Zr<sub>5</sub>Ru<sub>3</sub> (P4/mmm, No. 123), -1.5% uniaxial strain along [110] | r2SCAN+SOC | volume: 18.5 Å³/atom
InGa<sub>5</sub>NPBi<sub>4</sub> (Pmm2, No. 25) | hybrid DFT (HSE06) | volume: 26.3 Å³/atom
Ti<sub>2</sub>Rh<sub>3</sub>Au (P2/m, No. 10) | HISS | volume: 14.4 Å³/atom
rhombohedral antimony (R-3m, No. 166) | MS0 | volume: 29.8 Å³/atom [experimental value: volume = 30.20 Å³/atom (diffraction)]